With LDA, we obtain for AlScGa₂As₄ (space group Pc) (SL with (m, n) = (2, 2)) (remark: doubtful: it includes the strain energy of another functional's geometry) a formation energy of -0.40 eV/atom.

Calculations on CrZrN₂ (space group P4/mmm) with PBE yield a magnetic moment of 0.73 μB/atom.

With PBE, we obtain for zinc blende aluminum arsenide (space group F-43m) a volume of 23.5 Å³/atom. Experimentally, it has a volume of 22.67 Å³/atom (diffraction).

With r²SCAN+D3(BJ), we obtain for a two-dimensional crystal of gallium(II) sulfide an ionization potential of 6.60 eV.

With EAM (force field), we obtain for Ni₃Co₃MoW (space group P3m1) (SL with (m, n) = (2, 2)) a volume of 12.1 Å³/atom.

With MACE-MPA-0+D3(BJ) (machine-learned potential), we obtain for GaAlAs₂ (space group P3m1) (SL with (m, n) = (3, 3)) a shear modulus (Hill average) of 33.68 GPa and a Young's modulus (Hill average) of 88.99 GPa.

Calculations on Ti₂NbZrGe₄ (space group Pmmm) (SL with (m, n) = (1, 1)) with PBEsol yield a density of 7.140 g/cm³, a mean distance to the nearest neighbour of 2.641 Å, a lattice constant a of 3.725 Å, a lattice constant b of 4.709 Å, a lattice constant c of 7.562 Å and a mean distance from Zr to its 12 nearest neighbours of 2.908 Å.

Calculations on a sheet of PtTe with WC yield a density of states within about 0.2 eV of the Fermi level of 0.619 states/eV per atom.